compound & space group & case & functional & remark & result & experimental value \\
\hline
Pb4Bi2O & I4/mmm, no. 139 & - & PBEsol & - & minimum optical phonon frequency ω_min at the Γ point (imaginary modes negative) -104.4 1/cm & - \\
BaAuAlGe2 & I4mm, no. 107 & - & PBEsol & - & ΔE_f -0.53 eV atom⁻¹ & - \\
In4GaP2Sb3 & R3m, no. 160 & - & LDA & doubtful: it includes the strain energy of another functional's geometry & ΔE_f -0.09 eV atom⁻¹ & - \\
CsHO & Cmc2_1, no. 36 & - & r2SCAN & - & minimum optical phonon frequency ω_min at the Γ point (imaginary modes negative) 53.72 1/cm; ⟨ε_∞⟩ 2.769; orientationally averaged refractive index in the long-wavelength limit 1.664 & - \\
RbCO3 & R-3c & -1.2% biaxial strain in the (11-20) plane & r2SCAN & - & V/N 19.9 Å3/atom & unstrained RbCO3 (P21/c): volume 15.37 Å³/atom (diffraction) \\
SnPbSi & Imm2, no. 44 & lattice parameters set to SnGeSi values & r2SCAN & - & computed band gap E_g 0.00 eV & - \\
Mg4ZnTe5 & R3m, no. 160 & - & PBEsol & - & isotropic shear modulus μ (Hill approximation) 12.98 GPa; aggregate Young's modulus Y (VRH) 34.98 GPa; C11 58.49 GPa; C12 28.61 GPa; C13 26.19 GPa & - \\
thortveitite-type Co2As2O7 & - & under an applied pressure of 15 GPa & SevenNet-0 (machine-learned potential) & - & minimum optical phonon frequency ω_min at the Γ point (imaginary modes negative) -126.7 1/cm & - \\
MgCuZn2 & Cmmm, no. 65 & - & LDA & doubtful: it includes the strain energy of another functional's geometry & ΔE_f -0.05 eV atom⁻¹ & - \\
Sr4As2ClBr & P2/m, no. 10 & - & r2SCAN & - & ΔE_f -1.93 eV atom⁻¹ & - \\
InAlTe3 & P21/m & - & SOGGA & without LO-TO splitting & highest optical phonon frequency at Γ 386 1/cm & - \\
Sn2Sb2Se5 & Cm, no. 8 & - & r2SCAN & - & average distance from Se to its 4 nearest neighbors 2.898 Å & - \\
TaNb3Co4Ge4 & P-43m & - & SevenNet-0 (machine-learned potential) & - & V/N 16.0 Å3/atom & - \\
Ga2IBr & C2/m, no. 12 & - & HSE06+D3(BJ) & - & electron effective mass 0.45 m_e & - \\
Al2PSb & Pmc2_1, no. 26 & [001] axis strained uniaxially by -1.2% & r2SCAN & - & strain energy 1.537 meV/atom; σ (uniaxial, tension positive) -1.665 GPa & - \\
HfGa2Al & I4/mmm, no. 139 & - & LDA & - & density of states within about 0.2 eV of the Fermi energy 0.296 states/eV per atom; average Fermi velocity 6.997 10⁵ m/s & - \\
LuNbO4 & Pban, no. 50 & - & PBEsol & - & minimum optical phonon frequency ω_min at the Γ point (imaginary modes negative) 83.65 1/cm & - \\
AgCuF6 & R-3, no. 148 & +2.4% (11-20) biaxial strain & HISS & without LO-TO splitting & highest optical phonon frequency at Γ 604 1/cm & - \\
Li3SO4F & P-43m, no. 215 & - & HSE03+SOC & - & electron effective mass 0.69 m_e & - \\
In3GaAlAs5 & Imm2, no. 44 & - & PET-OMAD-S (machine-learned potential) & - & Debye temperature derived from elastic moduli 262.0 K & - \\
MgTiIrGa & F-43m, no. 216 & [111] axis strained uniaxially by +2% & HSE06 & - & computed lowest direct bandgap 1.699 eV; strain energy 4.777 meV/atom; σ (uniaxial, tension positive) 5.128 GPa & - \\
Ti2TaAl3 & P2/m & - & MACE-MPA-0 (machine-learned potential) & - & V/N 16.3 Å3/atom & - \\
TiPtAl & P6_3/mmc, no. 194 & - & SevenNet-0 (machine-learned potential) & - & minimum optical phonon frequency ω_min at the Γ point (imaginary modes negative) 40.91 1/cm & - \\
MnPt2Ni2 & C2/m, no. 12 & - & LDA & not the ground state & density of states within about 0.2 eV of the Fermi energy 1.580 states/eV per atom; spin polarization near the Fermi level -3.62 %; largest on-site spin moment 3.243 μB & - \\
RbSrBiBr6 & P312, no. 149 & - & optPBE-vdW & without LO-TO splitting & highest optical phonon frequency at Γ 152 1/cm & - \\
Ti6Al2As & P-62m, no. 189 & lattice parameters set to Ti6Ga2As values & PBEsol & - & room-temperature resistivity 53.9 uOhm cm & - \\
AgBiO3 & C2/m, no. 12 & - & mBJ & - & computed band gap E_g 0.00 eV & AgBiO3 (R-3): band gap 0.87 eV (powder, UV-vis spectra) \\
A15 V3Ge & Pm-3n, no. 223 & [001] axis strained uniaxially by -1.5% & rev-vdW-DF2 & - & density of states within about 0.2 eV of the Fermi energy 1.540 states/eV per atom; strain energy 1.225 meV/atom; σ (uniaxial, tension positive) -2.986 GPa & - \\
α-Li3BN2 & - & - & HSE06 & - & minimum optical phonon frequency ω_min at the Γ point (imaginary modes negative) 127.1 1/cm & - \\
Ba2SCl2 & P-3m1, no. 164 & - & LDA & without LO-TO splitting & highest optical phonon frequency at Γ 194 1/cm & - \\
Sr2Li2CoO2S2 & I4/mmm & +1.5% uniaxial strain along [001] & r2SCAN & - & V/N 16.3 Å3/atom & - \\
HfSnS2Se2 & P-1, no. 2 & - & MS-B86bl & - & computed band gap E_g 0.00 eV & - \\